Crystal & Symmetry & Case & observed & Functional & Average volume per atom [Å³/atom] \\
\hline
3R-Nb2CS2 & - & under uniaxial strain of -0.8% in the [11-20] direction & unstrained Nb2CS2 (R-3m): volume 15.76 Å³/atom (diffraction) & r²SCAN+D3(BJ) & 15.7 \\
ordered Hf0.8Zr0.2S1.8Te0.2 & #156 & biaxial ε_∥ = -1%, (0001) plane & - & r²SCAN+D3(BJ) & 22.7 \\
PbGeSeO6 & #149 & under uniaxial strain of -1.5% in the [0001] direction & - & N12 & 12.6 \\
Ti8Mn3Ag & #123 & - & - & r2SCAN meta-GGA & 15.1 \\
Li8Sn & #139 & - & - & DFT (PBEsol) & 18.8 \\
TiMoN2 & #164 & - & - & MACE-MPA-0 (machine-learned potential) & 9.9 \\
silicon diselenide & #72 & under an applied pressure of 6 GPa & SiSe2 (Ibam) at ambient pressure: volume 28.25 Å³/atom (diffraction) & HSE06+D3 & 22.5 \\
Au2CuSnTe4 & #121 & - & - & HSE12 & 30.2 \\
CoIn2SiO6 & #146 & - & - & CHGNet 0.3.0 (machine-learned potential) & 11.0 \\
WRu5Si4 & #123 & - & - & HSE06 hybrid DFT & 12.6 \\
ordered SnSSe0.25Te0.75 & #156 & biaxial ε_∥ = -1%, (0001) plane & - & rev-vdW-DF2 & 26.4 \\
silicon-III & - & under uniaxial strain of +3.6% in the [001] direction & unstrained Si (Ia-3): volume 18.26 Å³/atom (diffraction) & PET-MAD-S 1.6 (machine-learned potential) & 18.8 \\
C4H6N6O3 & #15 & - & volume 9.76 Å³/atom (100 K, diffraction) & rVV10 & 9.5 \\
A15 Cr3Ru & - & - & - & HSE06 hybrid DFT & 11.9 \\
H2Ca2O3 & #164 & under uniaxial strain of +0.8% in the [11-20] direction & - & rev-vdW-DF2 & 12.0 \\
HfPdAg & #107 & under uniaxial strain of -1% in the [110] direction & - & CHGNet 0.3.0 (machine-learned potential) & 18.0 \\
C6H4BBrO2 & C2/c & -0.75% biaxial strain in the (001) plane & unstrained C6H4BBrO2 (C2/c): volume 12.09 Å³/atom (120 K, diffraction) & HSE06+D3 & 12.0 \\
C8H6O2 & P21/c & - & - & rVV10 & 9.9 \\
tetragonal WO3 & P4/ncc & +0.75% uniaxial strain along [001] & unstrained WO3 (P4/ncc): volume 13.74 Å³/atom (diffraction) & r2SCAN meta-GGA & 13.7 \\
CsCoTiO4 & #8 & - & - & PBE+U & 19.6 \\
Sr2B2SiO7 & #113 & - & - & DFT (PBEsol) & 11.1 \\
YGaN2 & #164 & - & - & MN15 & 11.7 \\
CaYSeS & #99 & - & - & SevenNet-0 (machine-learned potential) & 23.5 \\
HfTi2VO8 & C222 & - & - & r2SCAN meta-GGA & 11.9 \\